CsUF6 [No. 148] by optPBE-vdW => volume 19.5 Å³/atom; vs measured: volume = 19.58 Å³/atom (diffraction)
MoSn3S2Se6 [No. 156] by r2SCAN+rVV10 (remark: doubtful: the average over energy may be far from the value at the Fermi level itself, and can even change the other way) => density of states within about 0.4 eV of the Fermi level 0.265 states/eV per atom
Fr2TeCl6 [No. 225], ε_biax = +1.6% in the (110) plane by DFT-PBEsol => onset of strong absorption (10 per μm) 2.939 eV, reflectance at 589 nm 15.10 %, refractive index at 589 nm 2.271, extinction coefficient at 589 nm 0.000, refractive index at 193 nm 1.433, extinction coefficient at 193 nm 0.138
Sr2LuBiO6 [No. 12] by WC (remark: doubtful: it includes the strain energy of another functional's geometry) => energy of formation -2.55 eV/atom
Ge3SiC2 [No. 8] by PET-OMat-S (machine-learned potential) => volume 15.1 Å³/atom
Na2AuCoO4 [No. 6], at a pressure of 6 GPa by DFT-HSE06 => net moment 0.00 μB/atom
Ba2OTe [P4/nmm], -3% biaxial strain in the (001) plane, other dimensions held by GAM => onset of strong absorption (10 per μm) 2.843 eV, reflectance at 589 nm 21.86 %, refractive index at 589 nm 2.753, extinction coefficient at 589 nm 0.085, refractive index at 193 nm 1.362, extinction coefficient at 193 nm 1.828
TaAu [No. 67] by MACE-MPA-0 (machine-learned potential) => volume 18.0 Å³/atom
CdSnCl6 [No. 149] by DFT-r2SCAN (remark: without LO-TO splitting) => top optical phonon 312 cm-1
Zr4Ir2Co [No. 166], ε_biax = +1% in the (0001) plane by DFT-r2SCAN => density of states within about 0.2 eV of the Fermi level 0.517 states/eV per atom, spin polarisation near the Fermi level 29.61 %, largest spin moment on one atom 1.516 μB
α-WSnO4, applied [001]–[100] shear of +3% by HSEsol => calculated smallest direct gap 2.220 eV; vs measured: unstrained WSnO4 (β, P213): band gap = 2.7 eV (approximate)
Pb4MgS3Se2 [No. 107] by DFT-PBEsol => calculated smallest direct gap 0.521 eV
InAl5PSb5 [No. 156] by revPBE0 => calculated smallest direct gap 1.129 eV
C2H10N2OTe3W [No. 14] by DFT (LDA) => mean electron mass 1.73 m_e
Au2Ag2Ga [No. 127], -1% uniaxial deformation along [110] by MACE-MPA-0 (machine-learned potential) => energy relative to the unstrained cell 0.401 meV/atom, uniaxial stress, positive in tension -0.670 GPa
C8H7ClO2Ru [No. 2] by rVV10 => volume 11.5 Å³/atom